First-principles data

At the DFT-PBE level, sodium metaborate (NaBO$_2$) [Pa$\bar{3}$, No. 205] shows a mass per unit volume of 2.00 g cm⁻³, an energy relative to competing phases of 185 meV/atom and a cohesive energy E$_c$ of 5.47 eV/atom. In the lab, NaBO2 (hexagonal, R-3c) shows a density of 2.464 g/cm³.

According to DFT-r2SCAN, Ag4O3 [C2/m] has an enthalpy of formation of -0.13 eV/atom.

At the r2SCAN+rVV10 level, CdP$_8$Te [Pc, No. 7] shows a total magnetic moment per atom of 0.00 Bohr magnetons per atom.

According to DFT-HSE06, H$_3$Na$_2$Pd [Cmmm, No. 65] has an enthalpy of formation of -0.31 eV/atom.

According to a test of r2SCAN+U's magnetic order (no splitting calculated), K$_2$Mn(SO$_4$)$_2$·2H$_2$O [P$\bar{1}$, No. 2] has a mean altermagnetic spin-splitting energy calculated with the HSE06 hybrid functional of 0.000 eV.

At the DFT-HSE06 level, elpasolite CABB shows a calculated minimum direct band gap of 3.20 eV. In experiments on Cs2AgBiBr6 (Fm-3m), the smallest direct gap is 2.5 eV (film, optical absorption).

At the r2SCAN+rVV10 level, lithium carbonate (Li$_2$CO$_3$) [Cm, No. 8] shows a mass per unit volume of 2.23 g cm⁻³ and a cohesive energy E$_c$ of 5.28 eV/atom. As measured, Li2CO3 (monoclinic, C2/c) has a density of 2.11 g/cm³ (298 K).

According to DFT-r2SCAN, AsHThTi [P4/nmm, No. 129] has a total magnetic moment per atom of 0.00 Bohr magnetons per atom.

According to DFT-PBE, Pb2(BF4)F3 [Cc] has a V/N of 20.0 A^3/atom.

At the DFT-r2SCAN level, wolframite-type ScTaO4 [P2/c] shows a mass per unit volume of 6.89 g cm⁻³, an energy relative to competing phases of -72 meV/atom and a cohesive energy E$_c$ of 7.35 eV/atom.

According to DFT-r2SCAN, MnPtGe [Pnma] has a largest atomic magnetic moment of 4.15 μB, a saturation magnetisation μ_0M_s of 0.00 T, a Fermi-level spin polarization magnitude of 0.0 % and an E(lowest non-FM order) − E(FM) of -50 meV per magnetic atom. As measured, MnPtGe (P-62c) has a saturation moment per atom of 1.1 μB (powder, 1.8 K, SQUID magnetometry).

According to DFT-r2SCAN, BiCsO$_7$P$_2$ [Cm, No. 8] has a mass per unit volume of 4.38 g cm⁻³, an energy relative to competing phases of 52 meV/atom and a cohesive energy E$_c$ of 4.89 eV/atom.

According to DFT-r2SCAN, As$_4$CaCo$_4$Sr [P4/mmm, No. 123] has an enthalpy of formation of -0.60 eV/atom.

At the DFT-r2SCAN level, BaB6O10 [P21] shows a calculated electronic band gap of 7.36 eV.

At the r2SCAN+U+rVV10 level, InVCl3 [R-3] shows a total magnetic moment per atom of 0.00 Bohr magnetons per atom.

According to DFT-r2SCAN, LiMnNaS$_2$ [P3m1, No. 156] has a mass per unit volume of 2.62 g cm⁻³, an energy relative to competing phases of -17 meV/atom and a cohesive energy E$_c$ of 3.69 eV/atom.

According to DFT-PBE, C$_3$Nb$_5$Te$_4$ [P$\bar{3}$m1, No. 164] has an enthalpy of formation of -0.49 eV/atom.

According to DFT-r2SCAN, LaNaS$_4$Sn [P4$_1$22, No. 91] has a mass per unit volume of 3.61 g cm⁻³, an energy relative to competing phases of 78 meV/atom and a cohesive energy E$_c$ of 4.25 eV/atom.

At the DFT-PBE level, orthorhombic samarium nickelate shows an enthalpy of formation of -2.13 eV/atom.

At the r2SCAN0 level, Be$_2$F$_6$Mg [C2, No. 5] shows a calculated minimum direct band gap of 11.16 eV and a mass per unit volume of 2.26 g cm⁻³.

According to DFT-r2SCAN, FeMo$_2$O$_{12}$S$_2$ [P$\bar{1}$, No. 2] has a total magnetic moment per atom of 0.12 Bohr magnetons per atom.

At the DFT-r2SCAN level, IrMgSb [F$\bar{4}$3m, No. 216] shows a modulus of rigidity (G) of 40 GPa and an elastic modulus (E) of 107 GPa.

According to DFT-r2SCAN, BaLaO$_6$Ti$_2$ [P4/mmm, No. 123] has a modulus of rigidity (G) of 106 GPa and an elastic modulus (E) of 268 GPa.

At the r2SCAN+U level, MnO$_2$Sn [Cc, No. 9] shows a largest altermagnetic splitting between spin-up and spin-down bands of 0.38 eV, a mean altermagnetic band splitting of 0.096 eV and an energy gain of the most stable altermagnetic configuration over the lowest non-altermagnetic one of 21.4 meV per magnetic atom.

At the r2SCANh level, Br$_6$Cs$_2$CuFe [I4/mmm, No. 139] shows a calculated electronic band gap of 1.10 eV.

According to DFT-r2SCAN, F$_{12}$Li$_5$Mn$_3$ [P$\bar{1}$, No. 2] has a V/N of 10.3 A^3/atom.

According to vdW-DF-cx, NPa$_2$Te$_2$ [P$\bar{3}$m1, No. 164] has a V/N of 24.7 A^3/atom.

According to DFT-r2SCAN, MgZr2Tl [P4/mmm] has a total magnetic moment per atom of 0.00 Bohr magnetons per atom.

At the DFT-r2SCAN level, Ba$_2$FeH$_6$ [Fm$\bar{3}$m, No. 225] shows an energy cost of H$_2$ loss of 1.07 eV per molecule and a mass of H$_2$ liberated in step 1 per unit mass of starting material of 0.60 %.

At the r2SCAN+rVV10 level, Rb2CoO3 [C2/m] shows a largest atomic magnetic moment of 2.74 μB, a saturation magnetisation μ_0M_s of 0.00 T and an E(lowest non-FM order) − E(FM) of -382.6 meV per magnetic atom.

At the DFT-PBE level, ErMoB3 [P21/m] shows a compression modulus of 185 GPa.

According to r2SCAN+rVV10, cinnabar-type HgSe [P3121] has a V/N of 26.1 A^3/atom. Measurements on HgSe (F-43m) find a volume of 28.07 Å³/atom (diffraction).